DFT results

HSE06@PBE predicts that monoclinic HgGaSeTe (C2, No. 5) (at the lattice parameters of InGaSeTe) has a computed energy band gap of 1.29 eV. r2SCAN gives monoclinic Tl3AsSe2S (Cm, No. 8) (remark: doubtful) an ε_∞ (isotropic average) of 9.133 and an isotropically averaged refractive index n(λ → ∞) of 3.022. PBE+D3(BJ) predicts that tetragonal GeSi4C5 (I-4, No. 82) has an atomic volume of 10.7 Å³ per atom. LDA predicts that ilmenite-type CdSnO3 (under uniaxial strain of +3% in the [0001] direction, other dimensions fixed) has a mean nearest-neighbour distance of 2.091 angstrom, a min. Sn–1NN distance of 2.057 angstrom and a first-shell Sn bond distance (max.) of 2.114 angstrom. PBEsol predicts that hcp Co (P63/mmc) has an atomic volume of 10.3 Å³ per atom. In experiments on Co (P63/mmc), the volume is 11.07 Å³/atom (diffraction). PBEsol predicts that monoclinic In2GaPAs2 (Cm, No. 8) (biaxially strained by -2% in the (001) plane) has an a of 13.47 angstrom, a lattice parameter b of 4.068 angstrom, a lattice parameter c of 5.969 angstrom, a mass per unit volume of 5.379 g/cm^3, a mean nearest-neighbour distance of 2.438 angstrom and a min. Ga–1NN distance of 2.332 angstrom. SevenNet-0 (machine-learned potential) predicts that Cd2AsI (P3m1) has an atomic volume of 36.3 Å³ per atom. PET-OMat-S+D3(BJ) (machine-learned potential) gives monoclinic SnPtS2Se2 (Pm, No. 6) a bulk modulus B_0 of 52 GPa. PBEsol gives orthorhombic YGaAlN3 (Imm2, No. 44) (+2.4% equibiaxial strain in (001), other strain components zero) an energy difference ΔE with respect to the unstrained lattice of 17.60 meV per atom and a ⟨σ_∥⟩ (tension positive) of 10.46 GPa. SevenNet-l3i5 (machine-learned potential) predicts that cubic AuPb4 (Fd-3m, No. 227) has a formation energy of 0.20 eV per atom. PBEsol predicts that tetragonal HfZrGe2O8 (P422, No. 89) (biaxially strained by +2.4% in the (001) plane) has an a of 5.220 angstrom, a lattice parameter c of 4.624 angstrom, a mass per unit volume of 7.155 g/cm^3, a mean nearest-neighbour distance of 1.868 angstrom, a min. Ge–1NN distance of 1.798 angstrom and a first-shell Ge bond distance (max.) of 1.798 angstrom. MACE-MPA-0 (machine-learned potential) predicts that Lu2ScTiO6 (I4/m) has an atomic volume of 11.7 Å³ per atom. PBEsol predicts that GeHfO4 (F-43m) has an a of 8.450 angstrom, a mass per unit volume of 3.470 g/cm^3 and a mean nearest-neighbour distance of 1.769 angstrom. PBEsol predicts that rhombohedral GaIn6P7 (R3m, No. 160) (biaxially strained by -2.4% in the (0001) plane) has a strain perpendicular to the (0001) plane of 1.475 %. PBEsol predicts that rhombohedral GeSi2N4 (R3m, No. 160) (at 16 GPa) has an atomic volume of 8.5 Å³ per atom. PBEsol predicts that trigonal SnSiC2 (P3m1, No. 156) (uniaxial strain ε = -2% along [0001]) has a computed direct gap E_g,dir of 1.939 eV. LDA gives monoclinic HfPtS4 (P2/m, No. 10) a computed energy band gap of 0.55 eV. PBE predicts that tetragonal Pt2Ru3 (I4/mmm, No. 139) (biaxially strained by -0.8% in the (001) plane) has an a of 2.698 angstrom, a lattice parameter c of 19.75 angstrom, a mass per unit volume of 16.02 g/cm^3, a mean nearest-neighbour distance of 2.687 angstrom, a min. Pt–1NN distance of 2.698 angstrom and a first-shell Pt bond distance (max.) of 2.887 angstrom. PBE gives monoclinic NaFeO2 (C2/m, No. 12) a mass per unit volume of 4.236 g/cm^3, a mean nearest-neighbour distance of 2.128 angstrom, an a of 5.373 angstrom, a lattice parameter b of 3.013 angstrom, a lattice parameter c of 5.667 angstrom and a lattice angle β of the conventional cell of 108.7 deg. In experiments on NaFeO2 (phase not stated), the density is 4.05 g/cm³. r2SCAN gives LaBiAl2O6 (P-3m1) (on the lattice of LaYAl2O6) a conduction-band effective mass of 0.49 m₀. PBE gives hexagonal La2I3Br3 (P-6, No. 174) a computed direct gap E_g,dir of 2.611 eV. rSCAN gives KBiRu2O6 (Imm2) (-4.5% uniaxial strain along [001], other dimensions held) a DOS within ~0.2 eV of E_F of 0.262 states/eV per atom, a spin polarization around the Fermi energy of -96.41 % and a highest spin magnetic moment among all atomic sites of 1.402 Bohr magnetons. PBEsol+D3 gives PbGe5C6 (P3m1) a harmonic mean of the directional hole effective masses of 0.469 m₀. PBE predicts that a freestanding sheet of SnIn2Te4 (at the lattice parameters of SnSc2Te4) (remark: without LO-TO splitting) has a highest-frequency Γ mode without LO–TO splitting of 157 cm⁻¹. r2SCAN+rVV10 predicts that rhombohedral In3Ga2P2As3 (R3m, No. 160) (biaxially strained by -0.5% in the (0001) plane) has an energy difference ΔE with respect to the unstrained lattice of 0.558 meV per atom and a ⟨σ_∥⟩ (tension positive) of -0.726 GPa. PBE+D3(BJ) gives monoclinic AlVAs2I2 (Cm, No. 8) (uniaxial strain ε = -1.5% along [010]) a first-shell As bond distance (max.) of 2.598 angstrom and a ⟨ε_⊥⟩ of 0.152 %. PBE predicts that hexagonal Au2In (P63/mmc, No. 194) has an atomic volume of 19.7 Å³ per atom. PBEsol gives orthorhombic Fe2Pt3PdNi2 (Pmm2, No. 25) (under uniaxial strain of -2.4% in the [001] direction, other dimensions fixed) a computed energy band gap of 0.00 eV. PW91 gives monoclinic BaZnOSe (Pm, No. 6) a harmonic mean of the directional hole effective masses of 0.668 m₀. PBE predicts that hexagonal Ge3Si3N8 (P-6, No. 174) has an atomic volume of 11.6 Å³ per atom. PET-OMat-S (machine-learned potential) predicts that tetragonal CeLaFe2Ge2 (P4mm, No. 99) has a modulus of rigidity (Hill average) of 23.94 GPa, an E_VRH of 63.68 GPa, a c11 of 139.6 GPa, a c12 of 45.64 GPa, a c13 of 39.51 GPa and a c33 of 68.57 GPa. MACE-MPA-0 (machine-learned potential) gives NbN (I41md) a modulus of rigidity (Hill average) of 161.8 GPa, an E_VRH of 421.3 GPa, a c11 of 646.1 GPa, a c12 of 225.6 GPa, a c13 of 218.8 GPa and a c33 of 578.5 GPa. As measured, NbN (hexagonal epsilon-NbN, P63/mmc) has a shear modulus of 200.5 GPa (ceramic, 300 K, ultrasonic interferometry). As measured, NbN (hexagonal) has a Young's modulus of 480 GPa.